First-principles data

1. WMoO4 (space group P-6m2): PBE+D3(BJ) B0 107 GPa
2. HfSi3O8 (space group Immm): SevenNet-l3i5 (machine-learned potential) B0 246 GPa
3. GaAl2BAs4 (space group Pmm2): PBEsol B0 82 GPa
4. Nb4TaC2N3 (space group P-6m2): MACE-MPA-0 (machine-learned potential) B0 342 GPa
5. CsRbPb2Br6 (space group P4/mmm): MACE-MPA-0+D3(BJ) (machine-learned potential) B0 21 GPa
6. Zr3Si3N8 (space group R-3m): PET-OMat-S (machine-learned potential) B0 220 GPa
7. Ge2SSe (space group Pmn2_1): rev-vdW-DF2 B0 29 GPa
8. BaPb7Zn4S12 (space group Pm): PET-OMat-S (machine-learned potential) B0 29 GPa
9. RuCo2Si6 (space group P-3m1): PBEsol B0 190 GPa
10. half-Heusler ScNiSb: r²SCAN B0 113 GPa
11. Ta2IrAl (space group Pmmm): PET-OMat-S (machine-learned potential) B0 205 GPa
12. 2H-copper gallium oxide (space group P6_3/mmc): LDA (remark: doubtful) B0 185 GPa [measured: CuGaO2 (delafossite, R-3m): bulk modulus = 202 GPa (powder)]
13. Fe5Co4Pt (space group P4/mmm): SevenNet-l3i5 (machine-learned potential) B0 211 GPa
14. IrNiCu2 (space group Cm): SevenNet-0 (machine-learned potential) B0 189 GPa
15. SnSi3Se8 (space group P-4): PET-MAD-S 1.6 (machine-learned potential) B0 23 GPa
16. wurtzite aluminum nitride: LDA B0 212 GPa [measured: bulk modulus = 201 GPa (ceramic, hot pressed, 1% porosity)]
17. fluorite-type CoSi2 (space group Fm-3m): GFN1-xTB (tight binding) B0 174 GPa [measured: CoSi2 (Fm-3m): bulk modulus = 158 GPa (298 K, 660 A film on Si(100), from fitted C11 and C12, Brillouin scattering)]
18. Ru2CoNi (space group P-6m2): PET-OMat-S (machine-learned potential) B0 233 GPa
19. wurtzite aluminum antimonide: MACE-MPA-0+D3(BJ) (machine-learned potential) B0 59 GPa [measured: AlSb (F-43m): bulk modulus = 59.2 GPa (298 K, adiabatic)]
20. Mg2GeSiO6 (space group R3): PBE B0 177 GPa
21. InGaAlP3 (space group P3m1): PET-OMAD-S (machine-learned potential) B0 74 GPa
22. K3W4O12 (space group Im-3m): PBEsol B0 228 GPa
23. Cd4STe3 (space group Pmm2): PBEsol B0 45 GPa
24. InBe4Au3 (space group R3): MACE-MPA-0 (machine-learned potential) B0 135 GPa